- full-Heusler Fe2VSn: vdW-DF-cx volume 13 Å³/atom [measured: volume 13.23 Å³/atom (diffraction)]
- Ca3Cr2Si3O12 [Ia-3d, cubic]: HSE06+D3 volume 11 Å³/atom [measured: volume 10.79 Å³/atom (diffraction)]
- ε-Cu3Sn [Cmcm, orthorhombic]: DFT (PBE) volume 15 Å³/atom [measured: volume 14.27 Å³/atom (293 K, diffraction)]
- C16 Zr2Ni [I4/mcm, tetragonal]: DFT (r2SCAN) volume 18 Å³/atom [measured: volume 18.32 Å³/atom (diffraction)]
- Co3O4 [Fd-3m, cubic]: PBE+D3 (remark: D3 may have made this false) volume 9 Å³/atom [measured: volume 9.43 Å³/atom (296 K, diffraction)]
- In4(P2S6)3 [P2_1/c, monoclinic]: DFT (r2SCAN) volume 24 Å³/atom [measured: volume 22.39 Å³/atom (diffraction)]
- tetragonal Mn2B [I4/mcm]: DFT (PBEsol) volume 9 Å³/atom [measured: volume 9.29 Å³/atom (diffraction)]
- NbPt3 [P21/m]: RPBE volume 16 Å³/atom [measured: volume 15.35 Å³/atom (diffraction)]
- Nb5Ge3 [I4/mcm]: DFT (PBEsol) volume 16 Å³/atom
- monoclinic KClO3 [P21/m]: DFT (PBEsol) volume 17 Å³/atom [measured: volume 17.05 Å³/atom (diffraction)]
- B2 ScPd: DFT (r2SCAN) volume 18 Å³/atom [measured: volume 17.69 Å³/atom (diffraction)]
- double perovskite Ba2MgWO6 [Fm-3m, cubic]: hybrid DFT (HSE06) volume 13 Å³/atom [measured: volume 13.32 Å³/atom (diffraction)]
- Mg3(BO3)2 [Pnnm]: r2SCAN0 volume 9 Å³/atom [measured: volume 9.29 Å³/atom (diffraction)]
- hexagonal TbInO3 [P6_3cm, hexagonal]: vdW-DF2 volume 15 Å³/atom [measured: volume 14.14 Å³/atom (273 K, diffraction)]
- AlB2-type TaB2: vdW-DF3-opt2 volume 9 Å³/atom [measured: volume 8.90 Å³/atom (diffraction)]
- rhombohedral Sb2Te3 [R-3m]: MACE-MPA-0 (a learned potential that was trained on PBE), at its own relaxed structure and not DFT's volume 34 Å³/atom [measured: volume 31.97 Å³/atom (302 K, diffraction)]
- Cs2Cd3Te4 [Ibam]: HSEsol volume 38 Å³/atom [measured: volume 37.08 Å³/atom (diffraction)]
- alpha-CuInSe2: DFT (r2SCAN) volume 25 Å³/atom [measured: volume 24.29 Å³/atom (diffraction)]
- cubic Laves phase SmRh2: revPBE volume 19 Å³/atom [measured: volume 17.61 Å³/atom (diffraction)]
- o-LiBH4: hybrid DFT (HSE06) volume 9 Å³/atom
- argyrodite-type Ag7AsS6: vdW-DF3-opt2 volume 20 Å³/atom [measured: volume 20.52 Å³/atom (diffraction)]
- SrCu2O2 [I41/amd]: DFT (PBEsol) volume 14 Å³/atom
- Ti3GeC2 [P63/mmc]: BLYP volume 13 Å³/atom
- SrMn2As2 [P-3m1, trigonal]: LAK volume 24 Å³/atom